Computed values

hexagonal NbWCo$_4$ (P$\bar{6}$m2)
functional: SevenNet-l3i5 (machine-learned potential)
cell volume per atom: 12.4 A^3/atom

orthorhombic InAl$_2$N$_3$ (Cmc2$_1$)
functional: PBE
bulk elastic modulus: 169 GPa

monoclinic NaFeAs$_2$O$_7$ (C2)
functional: PBE+U
formation enthalpy: -1.80 eV atom⁻¹

hexagonal CuNi$_3$In$_2$ (P$\bar{6}$m2)
functional: RPBE
formation enthalpy: -0.05 eV atom⁻¹

cubic CaH$_2$ (Fm$\bar{3}$m)
functional: PBEsol
cell volume per atom: 12.9 A^3/atom
experimental value: CaH2 (Pnma): volume 11.98 Å³/atom (diffraction)

orthorhombic NaLaRu$_2$O$_6$ (Amm2), biaxially strained by +1% in the (001) plane
functional: PBE
cell volume per atom: 12.1 A^3/atom

tetragonal Ba$_2$ZrTiO$_6$ (P4/mmm), biaxially strained by +2% in the (001) plane
functional: PBE
out-of-plane strain ε$_⊥$ for the (001) orientation: -1.187 %

WS$_2$, freestanding sheet, +2% in-plane biaxial strain
functional: r²SCAN
lowest zone-center optical phonon frequency (negative if imaginary): 286.7 cm^-1

tetragonal TaWO$_4$ (I$\bar{4}$m2)
functional: PBEsol
lowest zone-center optical phonon frequency (negative if imaginary): 120.2 cm^-1

HfO2 (P42/nmc)
functional: LDA+U
remark: doubtful
directional harmonic mean hole mass ⟨1/m$_h$*⟩⁻¹: 1.624 m_e

Y2GaAl2N5 (R3m)
functional: PBEsol
cell volume per atom: 13.4 A^3/atom

cubic Ag$_3$CdNiSe$_4$ (P$\bar{4}$3m), FM
functional: LAK
average DOS within approximately ±0.4 eV of the Fermi level: 0.609 states/eV per atom
spin polarization near E$_F$: -19.61 %
highest spin moment of any atom: 1.176 μ_B